First-principles data

Within r²SCAN, VCoSi (space group F-43m) is found to have a volume of 13.0 Å³/atom. When VCoSi (Pnma) is measured, the volume is 12.23 Å³/atom (293 K, diffraction).

Within LDA (VWN), rock-salt MgSe is found to have a calculated smallest direct gap of 2.306 eV. In the lab, MgSe (zinc blende, F-43m) shows a band gap of 4.05 eV (300 K).

TaMo3Ni2 (space group Fmm2) was studied in DFT-LDA (remark: doubtful: it includes the strain energy of another functional's geometry), where its formation energy equals -0.03 eV/atom.

Within HSE, Ta5Co (space group Cmmm) (remark: without LO-TO splitting) is found to have a highest zone-center phonon frequency of 212 cm-1.

TaRhNi (space group P63/mmc) was studied in HSE, where its lowest optical phonon at the zone centre (negative if imaginary) equals 92.15 cm⁻¹.

Within HSE, LiCaRuGa3 (space group R3m) (-0.75% biaxial strain in the (0001) plane) is found to have a volume of 17.4 Å³/atom.

MgMoCl6 (space group R-3) was studied in r²SCAN, where its lowest optical phonon at the zone centre (negative if imaginary) equals 102.0 cm⁻¹.

Mg2TiO4 (space group C2/m) (on the lattice of Mg2HfO4) was studied in r²SCAN, where its calculated band gap equals 2.90 eV.

Within DFT-LDA, ordered Pb2CdSe2.5S0.5 (space group C2/m) (remark: doubtful: it includes the strain energy of another functional's geometry) is found to have a formation energy of -0.55 eV/atom.

Within MACE-MPA-0+D3(BJ) (machine-learned potential), AlNbO4 (space group P2/c) (remark: without LO-TO splitting) is found to have a highest zone-center phonon frequency of 797 cm-1.

AuCu (space group Pmmn) was studied in GGA-PBEsol, where its density of states within about 0.2 eV of the Fermi level equals 0.268 states/eV per atom, its mean Fermi velocity equals 9.839 10⁵ m/s, its Drude plasma energy (mean over directions) equals 7.705 eV and its resistivity times mean free path, ρλ (mean over directions) equals 9.181 10⁻¹⁶ Ω m².

Within DFT-LDA, Hf3RuZn2 (space group P4/mmm) is found to have a formation energy of -0.41 eV/atom.

CdAs2 (space group I4122) (-4.5% biaxial strain in the (110) plane, other dimensions held) was studied in HSE, where its lowest optical phonon at the zone centre (negative if imaginary) equals 47.25 cm⁻¹.

Mg3BeSe4 (space group P-43m) was studied in PET-OMAD-S (machine-learned potential), where its formation energy equals -1.07 eV/atom.

cubic Laves phase NbCr2 (-2.4% uniaxial strain along [110]) was studied in HSE, where its density of states within about 0.2 eV of the Fermi level equals 0.574 states/eV per atom, its energy relative to the unstrained cell equals 4.423 meV/atom and its uniaxial stress, positive in tension equals -3.917 GPa.

Within GGA-PBEsol, RuGe2 (space group C2/m) (at 5 GPa) (remark: without LO-TO splitting) is found to have a highest zone-center phonon frequency of 349 cm-1.